Computed values

rhombohedral ordered Hf₀.₄Zr₀.₆C (R-3m, rhombohedral) | PBEsol | enthalpy of formation -0.97 eV per atom
CaSO4 (Pmn21) | PBEsol | enthalpy of formation -2.28 eV per atom [observed: CaSO4 (Cmcm): formation enthalpy -340.27 kcal/mol (298 K)]
trigonal copper aluminum oxide (CuAlO₂) (P3m1, trigonal) | PW91 (remark: doubtful: it includes the strain energy of another functional's geometry) | enthalpy of formation -1.76 eV per atom
cubic KPbCl₃ | r²SCAN | enthalpy of formation -1.63 eV per atom
trigonal Pd₂Te₂SeS (P3m1, trigonal), ordering with P3m1 symmetry, 12% of pairs unlike | PBE (remark: doubtful: it includes the strain energy of another functional's geometry) | enthalpy of formation -0.21 eV per atom
Hf5CN4 (I4/m) | revTPSS (remark: doubtful: it includes the strain energy of another functional's geometry) | enthalpy of formation -1.76 eV per atom
TaSbS5 (I4mm) | r²SCAN (remark: doubtful: it includes the strain energy of another functional's geometry) | enthalpy of formation -0.22 eV per atom
monoclinic Zr₃Ti₄N₇ (C2/m, monoclinic) | WC | enthalpy of formation -2.15 eV per atom
MgCdTe2 (Cm) | r²SCAN+rVV10 | enthalpy of formation -0.77 eV per atom
tetragonal Ba₂AlVSe₆ (P4/mmm, tetragonal) | PBE | enthalpy of formation -1.07 eV per atom
orthorhombic LiCuO (Cmme, orthorhombic) | PBEsol | enthalpy of formation -1.08 eV per atom [observed: LiCuO (I4/mmm): formation enthalpy -391.1 kJ/mol (powder, 298 K, HCl solution calorimetry at room temperature)]
tetragonal CaRu₂PAs (I4mm, tetragonal) | LDA (remark: doubtful: it includes the strain energy of another functional's geometry) | enthalpy of formation -0.82 eV per atom
rhombohedral ordered Ge₀.₉Si₀.₁ (R3m, rhombohedral) | PET-MAD-S 1.6 (machine-learned potential) | enthalpy of formation 0.00 eV per atom
tetragonal LaCo₂B₂ (I4/mmm, tetragonal) | SevenNet-l3i5 (machine-learned potential) | enthalpy of formation -0.51 eV per atom
α′-NaV₂O₅ | PBEsol | enthalpy of formation -2.41 eV per atom
tetragonal La₂CoCuSb₄ (P-4m2, tetragonal) | MACE-MPA-0 (machine-learned potential) | enthalpy of formation -0.68 eV per atom
monoclinic ordered Ta₀.₅Nb₀.₅Sb (Pc, monoclinic) | SevenNet-0+D3(BJ) (machine-learned potential) | enthalpy of formation -0.06 eV per atom
cubic cobalt monogermanide (CoGe) (F-43m, cubic) | MACE-MPA-0 (machine-learned potential) | enthalpy of formation 0.48 eV per atom
orthorhombic ordered Mg₀.₅Zn₀.₅O (Pmmn, orthorhombic) | PBE | enthalpy of formation -2.02 eV per atom
Li2Pt (P6/mmm) | PBE | enthalpy of formation -0.53 eV per atom
cubic VNbC₂ (Fd-3m, cubic) | MS2 (remark: doubtful: it includes the strain energy of another functional's geometry) | enthalpy of formation -0.47 eV per atom
AlBNSb (P-6m2) | PBE+D3 | enthalpy of formation 0.31 eV per atom
tetragonal bismuth titanate, initial symmetry I4/mmm | SevenNet-l3i5 (machine-learned potential) | enthalpy of formation -2.06 eV per atom
PbSnCSe (R3m) | rev-vdW-DF2 | enthalpy of formation 0.55 eV per atom